Calculations on MgCd3Hf4Bi4 (space group Amm2) with r²SCAN-L yield a D(E) averaged from about 0.4 eV below to about 0.4 eV above EF of 0.448 states/eV per atom.
With GAM, we obtain for ruthenium germanide (Ru3Ge) (space group Fm-3m) a formation energy per atom of -0.09 eV per atom.
Calculations on lithium actinium arsenide (Li3AcAs2) (space group P-3m1) with r2SCAN meta-GGA yield a harmonic mean of the directional hole effective masses of 0.375 m0.
With HSE06 hybrid DFT, we obtain for intermetallic Mn2Co2Ni3 (space group Cmmm) (remark: not the ground state) a theoretical band gap of 0.00 eV.
Calculations on intermetallic MoRh2Ga (space group I4/mmm) with MACE-MPA-0 (machine-learned potential) yield a G_VRH of 84.37 GPa, an isotropic Young's modulus in the Voigt–Reuss–Hill (VRH) scheme of 226.9 GPa, an elastic stiffness c11 of 309.4 GPa, an elastic stiffness c12 of 222.4 GPa, an elastic stiffness c13 of 195.1 GPa and an elastic stiffness c33 of 351.7 GPa.
With r2SCAN meta-GGA, we obtain for strontium titanium oxide (SrTiO3) (space group Imma) (remark: doubtful: two programs disagree under PBEsol) a median ħω of optical transitions of 6.184 eV.
Calculations on silver copper fluoride (Ag3CuF8) (space group R-3m) with DFT (PBEsol) yield a formation energy per atom of -1.22 eV per atom.
Calculations on cadmium lanthanum sulfide (CdLa5S8) (space group I-4) with r2SCAN meta-GGA yield a bulk elastic modulus of 65 GPa.
With DFT (PBEsol), we obtain for manganese ruthenium phosphide (MnRuP) (space group P-62m) (remark: not the ground state) an elastic stiffness c13 of 159.1 GPa, an elastic stiffness c33 of 290.8 GPa, an elastic stiffness c44 of 108.8 GPa, a largest atomic spin magnetic moment of 3.302 Bohr magnetons, a νH of 0.309 and a longitudinal acoustic velocity (polycrystalline average) of 6.289 km/s.
In the lab, NpBr3 (P63/m) shows a volume of 29.73 Å³/atom (diffraction). Calculations on neptunium bromide (NpBr3) (space group P63/m) with DFT (PBEsol) yield a mean atomic volume of 28.6 Å3/atom.
Calculations on Ta3TiCr2Pt2 (space group I4mm) with DFT (PBEsol) yield a theoretical band gap of 0.00 eV.
With MACE-MPA-0 (machine-learned potential), we obtain for magnesium zinc sulfide (MgZn2S3) (space group P-3m1) a mean atomic volume of 16.9 Å3/atom.
With r²SCAN+D3(BJ), we obtain for GeH3BCl5NSi (space group P21/m) a conduction-band effective mass of 2.45 m0.
Calculations on Rb4KNaSb2 (space group P-6m2) with optB86b-vdW yield a mean atomic volume of 43.2 Å3/atom.
With DFT (PBEsol), we obtain for niobium cobalt silicide (Nb2Co4Si3) (space group P-3m1) a mean atomic volume of 12.5 Å3/atom.
Calculations on BaPdC2O6 (space group R-3m) with LDA+U yield a D(E) averaged from about 0.2 eV below to about 0.2 eV above EF of 0.237 states/eV per atom.